Crystal & Space group & Case & Theory & Result & experiment \\
\hline
trigonal Au1 Bi1 In1 Ni2 & P3m1 & - & DFT-PBEsol & unit cell dimension a 4.361 Å; c lattice constant 5.389 Å; ρ 11.94 g/cc; mean NN distance 2.618 Å; shortest interatomic distance d$_{min}$ 2.608 Å & - \\
Au5Sn & R32 & Sb substituting for Sn, 1 in 4 & DFT-PBEsol & unit cell dimension a 5.082 Å; c lattice constant 14.41 Å; doped-site bond distance d$_{avg}$, averaged over the 12 nearest neighbours 2.952 Å; atomic volume change ΔΩ/Ω$_{0}$ 0.327 % & - \\
rhombohedral Al3 Cu2 & R$\bar{3}$m & Au$_\text{Cu}$, Au doping level: 12.5% & DFT-PBE & unit cell dimension a 2.862 Å; c lattice constant 31.12 Å; doped-site bond distance d$_{avg}$, averaged over the 12 nearest neighbours 2.766 Å; atomic volume change ΔΩ/Ω$_{0}$ 2.337 % & - \\
tetragonal Co1 Nb4 Si1 & P4/mcc & - & DFT-PBEsol & unit cell dimension a 6.134 Å; c lattice constant 4.962 Å & - \\
trigonal Ir3 Ni2 Ru1 Si3 & P3m1 & Ag$_\text{Ir}$ (next to 3 Ni, 1 Ru and 6 Si), 1-in-12 replacement & DFT-r2SCAN & unit cell dimension a 3.870 Å; c lattice constant 9.977 Å; doped-site bond distance d$_{avg}$, averaged over the 10 nearest neighbours 2.689 Å; atomic volume change ΔΩ/Ω$_{0}$ 1.046 % & - \\
trigonal Ga1 In3 Se2 Te2 & P3m1 & - & PBE+D3(BJ) & unit cell dimension a 4.124 Å; c lattice constant 16.90 Å & - \\
shandite-type Co$_{3}$Sn$_{2}$S$_{2}$ & - & - & DFT-PBEsol & unit cell dimension a 5.288 Å; c lattice constant 12.99 Å & a = 5.375, c = 13.189 Å (powder XRD) \\
trigonal In6 N5 P1 & P3m1 & Sn$_\text{In}$ (site 1 of 6), Sn doping level: 16.7% & DFT-PBEsol & unit cell dimension a 3.611 Å; c lattice constant 18.10 Å; mean separation between the doped site and its nearest neighbour (NN) 2.151 Å; atomic volume change ΔΩ/Ω$_{0}$ 0.914 % & - \\
tetragonal Ba2 Sb1 & I4/mmm & - & DFT-PBE & unit cell dimension a 5.288 Å; c lattice constant 19.04 Å; ρ 4.945 g/cc; mean NN distance 3.585 Å; shortest interatomic distance d$_{min}$ 3.544 Å & a = 5.22, c = 18.46 Å (La2Sb type, X-ray diffraction), density 5.23 g/cm³ (La2Sb type, X-ray diffraction) \\
rhombohedral ordered Sn$_{0.125}$Si$_{0.375}$Ge$_{0.5}$ & R3m & In$_\text{Sn}$, 1-in-4 replacement & DFT-PBEsol & unit cell dimension a 4.000 Å; c lattice constant 39.85 Å; doped-site bond distance d$_{avg}$, averaged over the 4 nearest neighbours 2.558 Å; atomic volume change ΔΩ/Ω$_{0}$ -0.333 % & - \\
orthorhombic Al2 Ga1 P3 & Imm2 & biaxially strained by -2% in the (100) plane ({110} in cubic notation) & DFT-PBEsol & unit cell dimension a 3.785 Å; b-axis length 3.915 Å; c lattice constant 16.04 Å & - \\
PtCoO2 & R-3m & Cu substituting for Co, 14.3% Cu & DFT-PBE & unit cell dimension a 2.863 Å; c lattice constant 17.98 Å; doped-site bond distance d$_{avg}$, averaged over the 6 nearest neighbours 1.995 Å; atomic volume change ΔΩ/Ω$_{0}$ 0.999 % & - \\
monoclinic N1 O1 Ta1 & C2/m & - & DFT-PBEsol & unit cell dimension a 13.04 Å; b-axis length 3.865 Å; c lattice constant 6.694 Å; ρ 8.716 g/cc; mean NN distance 1.947 Å; lattice parameter β (conventional cell) 107.6 degrees & a = 12.931, b = 3.874, c = 6.698 Å (powder X-ray diffraction, on the paper's own axes) \\
monoclinic As1 Cl1 S2 Sn4 & Pm & - & rev-vdW-DF2 & unit cell dimension a 4.578 Å; b-axis length 4.086 Å; c lattice constant 11.17 Å; ρ 5.163 g/cc; mean NN distance 2.669 Å; lattice parameter β (conventional cell) 90.58 degrees & - \\
cubic Mo3 Sb7 & Im$\bar{3}$m & Ge$_\text{Sb}$ (7-fold site), 1-in-28 replacement & DFT-PBEsol & unit cell dimension a 9.522 Å; doped-site bond distance d$_{avg}$, averaged over the 7 nearest neighbours 2.847 Å; atomic volume change ΔΩ/Ω$_{0}$ -0.613 % & - \\
trigonal Ga1 In1 N3 Sc1 & P3m1 & Al$_\text{Ga}$, 1-in-4 replacement & DFT-PBEsol & unit cell dimension a 3.153 Å; c lattice constant 7.621 Å; doped-site bond distance d$_{avg}$, averaged over the 6 nearest neighbours 2.129 Å; atomic volume change ΔΩ/Ω$_{0}$ -0.745 % & - \\
monoclinic As3 Ga7 Sb4 & Cm & - & DFT-r2SCAN & unit cell dimension a 18.23 Å; b-axis length 4.204 Å; c lattice constant 10.28 Å; lattice parameter β (conventional cell) 111.8 degrees & - \\
cubic Pb1 Te1 & Fm$\bar{3}$m & - & DFT (LDA) & unit cell dimension a 6.383 Å & a = 6.454 Å (fcc, 298 K) \\
monoclinic ordered Sc$_{0.6}$In$_{0.4}$N & C2/m & - & DFT-PBE & unit cell dimension a 10.71 Å; b-axis length 3.266 Å; c lattice constant 7.970 Å & - \\
trigonal Mg3 S1 Se1 Te1 & P3m1 & - & DFT-PBEsol & unit cell dimension a 4.236 Å; c lattice constant 10.45 Å; ρ 3.184 g/cc; mean NN distance 2.545 Å; shortest interatomic distance d$_{min}$ 2.444 Å & - \\
sudburyite (PdSb) & P63/mmc & - & DFT-PBEsol & unit cell dimension a 4.087 Å; c lattice constant 5.573 Å; ρ 9.398 g/cc; mean NN distance 2.740 Å; shortest interatomic distance d$_{min}$ 2.740 Å & a = 4.07, c = 5.58 Å (NiAs type), density 9.41 g/cm³ (sudburyite, X-ray density) \\
hexagonal S2 Se2 V1 W1 & P$\bar{6}$m2 & Sb$_\text{S}$, 1-in-8 replacement & PBE+D3(BJ) & unit cell dimension a 3.234 Å; c lattice constant 12.24 Å; doped-site bond distance d$_{avg}$, averaged over the 3 nearest neighbours 2.750 Å; atomic volume change ΔΩ/Ω$_{0}$ 1.155 % & - \\
orthorhombic C1 Hf4 N3 & Cmmm & B$_\text{N}$ (site 1 of 2), B doping level: 8.33% & DFT-r2SCAN & unit cell dimension a 6.451 Å; b-axis length 9.130 Å; c lattice constant 3.226 Å; doped-site bond distance d$_{avg}$, averaged over the 6 nearest neighbours 2.279 Å; atomic volume change ΔΩ/Ω$_{0}$ 1.260 % & - \\
hexagonal Co2 Pd1 & P$\bar{6}$m2 & Au$_\text{Pd}$, Au doping level: 12.5% & DFT-PBEsol & unit cell dimension a 2.603 Å; c lattice constant 12.38 Å; doped-site bond distance d$_{avg}$, averaged over the 12 nearest neighbours 2.627 Å; atomic volume change ΔΩ/Ω$_{0}$ 1.011 % & - \\